First-principles data

| compound | symmetry | system | experiment | functional | remark | result |
|---|---|---|---|---|---|---|
| intermetallic Dy₃Mg₈ | R3̄m | - | - | DFT-r2SCAN | 4f moments left out | net spin moment 0.00 μ_B/atom |
| Au₄InSb₃ (gold indium antimonide) | P6̄m2 | (0001)-oriented surface | - | r2SCAN+rVV10 | - | surface energy per unit area 0.57 J/m2 |
| SrNb₂V₂O₁₁ (strontium niobium vanadium oxide) | Cm | - | - | r2SCAN+U | - | volume 14.8 Å3/atom |
| AlGeTe₃ | R3̄ | temperature: 300 | - | r2SCAN+rVV10 | - | largest eigenvalue of κ_lat (r2SCAN, phonon BTE, T = 300 K) 5.19 W/(m K); isotopically pure average lattice thermal conductivity at 300 K (r2SCAN, BTE) 3.92 W/(m K); four-phonon contribution to the total scattering rate of heat-carrying phonons at 300 K (BTE, r2SCAN) 5.3 %; phonon mean free path at 50% cumulative lattice thermal conductivity at 300 K (BTE, r2SCAN) 46.4 nm; BTE-calculated LTC along the a axis at 300 K using r2SCAN 5.19 W/(m K); BTE-calculated b-direction phonon thermal conductivity κ_ph at 300 K in r2SCAN 5.19 W/(m K) |
| Zr3WN6 | Iba2 | - | - | DFT-HSE06 | - | theoretical energy band gap 2.32 eV |
| intermetallic La₃CoZn | Pmc2₁ | - | - | DFT-r2SCAN | - | net spin moment 0.01 μ_B/atom |
| Y₃NiGe₂ (yttrium nickel germanide) | Pnma | - | - | r2SCAN+rVV10 | the magnetic order is undecided | net spin moment 0.15 μ_B/atom |
| LiMnVO₄ (lithium manganese vanadium oxide) | Cmcm | temperature: 300, mass of: Li, mass: 63.5 | - | Boltzmann equation in r2SCAN+U, with Li's mass set to 63.5 | without scattering by spins | Tr(κ_ph)/3 at T = 300 K from the phonon Boltzmann equation at the r2SCAN+U level, with one atomic species assigned a different mass 3.56 W/(m K); lattice thermal conductivity along the most conductive direction at 300 K from the Boltzmann transport equation (r2SCAN+U, atomic mass of one element changed) 4.24 W/(m K); lowest directional κ_L at 300 K (r2SCAN+U, phonon BTE, one element's mass altered) 2.95 W/(m K); ratio of κ_ph in the most conductive direction to that in the least conductive at 300 K with one element assigned a different mass (BTE, r2SCAN with Hubbard U) 1.44; average κ_L without isotope scattering at 300 K (r2SCAN+U BTE, one element's mass changed) 3.61 W/(m K); a-axis lattice thermal conductivity at 300 K (BTE, r2SCAN+U, atomic mass of one element modified) 2.95 W/(m K) |
| ZnSn₃Nb₂O₉ (zinc tin niobium oxide) | Cm | gap: HSE06, wavelength: 589, thickness: 500 | - | r2SCAN with independent particles and HSE06's gap | - | spread in the absorption edge across light polarizations 0.02 eV; α(589 nm) 0.00 per μm; theoretical maximum solar cell efficiency for a film 500 nm thick 1.9 %; IPA optical dielectric constant 5.33 |
| CsBaBr₃ (cesium barium bromide) | R3c | - | - | r2SCAN+rVV10 | - | compression modulus 15 GPa |
| defect chalcopyrite cadmium indium selenide | I4̄ | - | - | Boltzmann equation in r2SCAN+rVV10 | - | wave-like tunneling fraction of the lattice thermal conductivity at 300 K from the Boltzmann transport equation with r2SCAN 1.47 %; r2SCAN Boltzmann-transport lattice thermal conductivity anisotropy (highest/lowest direction) at 300 K 1.28; 300 K lattice thermal conductivity (LTC) in the lowest-κ direction from r2SCAN Boltzmann transport calculations 3.32 W/(m K); ⟨Γ/ω⟩ (phonon BTE, r2SCAN, 300 K) 1.09 %; κ_l,avg (300 K, phonon BTE, r2SCAN) 3.64 W/(m K) |
| layered perovskite Ca₃Ti₂O₇ | - | - | formation enthalpy -4004 kJ/mol, or -3.4582 eV/atom (298 K) | r2SCAN+rVV10 | - | heat of formation -3.48 eV per atom |
| Ag₂GeTeS₂ | Imm2 | - | - | Meep, on r2SCAN with the gap of HSE06 | - | wire grid polarizer contrast ratio at 365 nm 10.5 dB; wire-grid transmission for the passed polarisation at 365 nm 79 % |
| fcc gallium (110) | - | - | Ga (Cmce): mean surface energy 0.767 J/m² (283 to 293 K) | DFT-PBEsol | - | surface energy per unit area 0.62 J/m2 |
| In₃Se₂S₂ | R3̄m | - | - | DFT-r2SCAN | - | Fermi velocity (RMS average) 8.54 10⁵ m/s; Drude plasma frequency for E ∥ a 4.01 eV; b-axis plasma frequency 4.01 eV; c-axis plasma frequency 0.98 eV |
| clinopyroxene CaFeSi₂O₆ | - | - | density 3.657 g/cm³ (hedenbergite, single crystal, 298 K) | r2SCAN+U | - | density ρ 3.64 g/cc |
| NdYCl₃ (neodymium yttrium chloride) | C2/m | - | - | Boltzmann equation in r2SCAN+rVV10 | - | wave-like tunneling fraction of the lattice thermal conductivity at 300 K from the Boltzmann transport equation with r2SCAN 2.43 %; r2SCAN Boltzmann-transport lattice thermal conductivity anisotropy (highest/lowest direction) at 300 K 3.52; 300 K lattice thermal conductivity (LTC) in the lowest-κ direction from r2SCAN Boltzmann transport calculations 1.82 W/(m K); ⟨Γ/ω⟩ (phonon BTE, r2SCAN, 300 K) 1.16 %; average lattice thermal conductivity at 300 K (r2SCAN+rVV10) 3.91 W/(m K) |
| K₄GeSe₄ | Pnma | - | - | TASK | - | theoretical E_g^dir − E_g (TASK) 0.00 eV |
| chromium sulfide bromide (CrSBr) | F4̄3m | - | CrSBr (orthorhombic layered van der Waals, Pmmn): saturation moment per atom 0.9167 μB (single crystal, in a saturating field, magnetization) | DFT-r2SCAN | - | net spin moment 1.00 μ_B/atom |
| inverse perovskite Pr₃SnN | - | - | - | DFT-r2SCAN | - | E_p,mid/E_p,max of the three principal plasma energies 1; solar absorptance of a flat surface 50 %; T_vis (daylight, 10 nm thick film) 33 %; −Re(ε)/Im(ε) at a wavelength of 633 nm 0.00; optical reflectivity at a wavelength of 633 nm 47 %; 633 nm reflectivity contrast between light polarizations 0 points |
| Sr2La2MgSn3O12 | P1 | - | - | DFT-r2SCAN | - | net spin moment 0.00 μ_B/atom |
| intermetallic NiRh₃ (101̄1) | P6₃/mmc | - | - | DFT-r2SCAN | - | work function 4.74 eV |
| intermetallic Mn₂FeAl₃ | C2/m | no spin | - | DFT-r2SCAN | - | volume 12.1 Å3/atom |
| potassium strontium carbonate fluoride (KSr(CO₃)F) | P6̄m2 | - | volume 16.07 Å³/atom (293 K, diffraction) | DFT-r2SCAN | - | volume 16.0 Å3/atom |